Computed values

Within MACE-MPA-0 (machine-learned potential), CaAg2SiSe2S2 (C2) is found to have an average volume per atom of 23 Å³ per atom.
Within PET-MAD-S 1.6 (machine-learned potential), Hf₂N₂S (P6₃/mmc, #194) is found to have an average volume per atom of 14 Å³ per atom.
Cu2TeBr6 (R-3) (-2.4% uniaxial strain along [1-100]) was studied in HSE06+D3 (remark: doubtful: the cell may not be fully relaxed), where its average volume per atom equals 29 Å³ per atom.
V3Al (P4/mmm) was studied in MACE-MPA-0 (machine-learned potential), where its average volume per atom equals 14 Å³ per atom.
Within optB88-vdW, AlPdCaSi₂ (I4̄m2, #119) (biaxial ε∥ = +3.6%, (100) plane) is found to have an average volume per atom of 19 Å³ per atom.
Within vdW-DF, MgSbO₂F (P2₁/m, #11) (uniaxial [001] strain of -1%) is found to have an average volume per atom of 15 Å³ per atom.
Within DFT (PBEsol), IrRh₂ (Immm, #71) is found to have an average volume per atom of 14 Å³ per atom.
Within r2SCAN meta-GGA, CuFrS (Cmcm, #63) is found to have an average volume per atom of 35 Å³ per atom.
CoPt4Ni (P4/mmm) was studied in MACE-MPA-0 (machine-learned potential), where its average volume per atom equals 14 Å³ per atom.
Within DFT (PBEsol), Bi₂S₂Se (Immm, #71) is found to have an average volume per atom of 29 Å³ per atom.
Within DFT (PBEsol), Ge₂BiInTe₅ (Cm, #8) is found to have an average volume per atom of 30 Å³ per atom.
Within r2SCAN meta-GGA, SnPtLi₂ (F4̄3m, #216) is found to have an average volume per atom of 16 Å³ per atom.
Within r2SCAN+D3(BJ), SnIrHfLi (F4̄3m, #216) is found to have an average volume per atom of 16 Å³ per atom.
Within PET-MAD-S 1.6 (machine-learned potential), Ga₂CuLiSe₄ (I4̄, #82) is found to have an average volume per atom of 23 Å³ per atom.
Within HSE06 hybrid DFT, AgPS (Pnma) (at 1.5 GPa) is found to have an average volume per atom of 20 Å³ per atom.
Ni₃CoLa₄Ca₂ (Cm, #8) (biaxial ε∥ = +1%, (001) plane) was studied in DFT (PBEsol), where its average volume per atom equals 25 Å³ per atom.
Within SevenNet-l3i5 (machine-learned potential), Na₃Rb₃As₂ (R3̄m, #166) is found to have an average volume per atom of 39 Å³ per atom.
AuTa₄ (I4/m, #87) (biaxial ε∥ = +1%, (110) plane) was studied in PET-OMAD-S (machine-learned potential), where its average volume per atom equals 18 Å³ per atom.
PtSi2 (Fm-3m) was studied in optB88-vdW, where its average volume per atom equals 17 Å³ per atom.
Cs2Rb2NaAg3S4 (Fmm2) was studied in PET-OMat-S (machine-learned potential), where its average volume per atom equals 28 Å³ per atom.
Within HSE06 hybrid DFT, Al₂ZrZn₃Ir₆ (Immm, #71) (biaxial ε∥ = -1.5%, (100) plane) is found to have an average volume per atom of 14 Å³ per atom.
Within PET-MAD-S 1.6 (machine-learned potential), Cd3HgSe2STe (Cm) is found to have an average volume per atom of 30 Å³ per atom.
Zn₂Pb₃Se₅ (R3m, #160) was studied in rVV10, where its average volume per atom equals 29 Å³ per atom.
InAg₂ (Cmcm, #63) (biaxial ε∥ = -0.75%, (001) plane) was studied in HISS, where its average volume per atom equals 19 Å³ per atom.
Within HSE06 hybrid DFT, KNaAu2S2 (Amm2) is found to have an average volume per atom of 27 Å³ per atom.
Within DFT-LDA, GaZnCa (P6₃/mmc, #194) is found to have an average volume per atom of 19 Å³ per atom.
Ga₂B₄As₃Sb₃ (P3m1, #156) (biaxial ε∥ = +2%, (0001) plane) was studied in DFT (PBEsol), where its average volume per atom equals 19 Å³ per atom.
CoPt3 (C2/m) (+2.4% biaxial strain in the (001) plane) was studied in r2SCAN meta-GGA, where its average volume per atom equals 15 Å³ per atom. Experimentally, unstrained CoPt3 (Pm-3m) has a volume of 14.06 Å³/atom (diffraction).
Within r2SCAN meta-GGA, Al₃Cd₅ (P4/mmm, #123) is found to have an average volume per atom of 20 Å³ per atom.
CdCu₂SiS₄ (Pmn2₁, #31) (P = 2.5 GPa) was studied in AM05, where its average volume per atom equals 18 Å³ per atom. When CdCu2SiS4 (Pmn21) at ambient pressure is measured, the volume is 19.24 Å³/atom (diffraction).
Within r2SCAN meta-GGA, HfMgO₃ (R3c, #161) is found to have an average volume per atom of 11 Å³ per atom.
Within PET-MAD-S 1.6 (machine-learned potential), CuGe₂P₃ (Imm2, #44) is found to have an average volume per atom of 19 Å³ per atom.